In2AlAs2Sb(010) surface (Imm2, orthorhombic), 6.5 Å thick layer
functional: GGA-PBEsol
remark: doubtful
work function: 4.7 eV

hexagonal close-packed Zn(0001) surface, 4.9 Å thick layer
functional: PBE+D3(BJ)
work function: 4.3 eV
observed: work function = 4.26 eV ((0001) face, photoelectric)

Mo2SeS3, In substituting for Mo (next to 4 S and 2 Se) in a sheet, 25% In
functional: GGA-PBEsol
work function: 5.5 eV

ordered LiMg0.5Cd0.5(110) surface (Fm-3m, cubic), 4.7 Å thick layer
functional: GGA-PBE
work function: 3.2 eV

Co2FeAl(110) surface (P4/mmm, tetragonal), 6.1 Å thick layer
functional: GGA-PBEsol
work function: 4.7 eV

Ni2Cu3(001) surface (Immm, orthorhombic), 6.2 Å thick layer
functional: GGA-PBEsol
work function: 4.8 eV

Sr2AuC(001) surface (Cmcm, orthorhombic), 12.5 Å thick layer
functional: GGA-PBEsol
work function: 2.9 eV

hcp Zr(0001) surface, 10.3 Å thick layer
functional: GGA-PBEsol
work function: 4.3 eV
observed: Zr (P63/mmc): work function = 4.05 eV (photoelectric measurement)

TaSnS2Se2 (Pm, monoclinic), two-dimensional crystal, 2-layer
functional: optB86b-vdW
work function: 5.6 eV

MnSn2(101) surface (I4/mcm, tetragonal), 6.2 Å thick layer
functional: GGA-PBE
work function: 4.3 eV

trigonal BaSi2 (P-3m1), (11-20) surface, 10.2 Å film
functional: RPBE
work function: 2.9 eV

Ag(11-20) surface (R-3m, rhombohedral), 5.7 Å thick layer
functional: DFT-LDA
work function: 4.4 eV
observed: Ag (Fm-3m): work function = 4.6 eV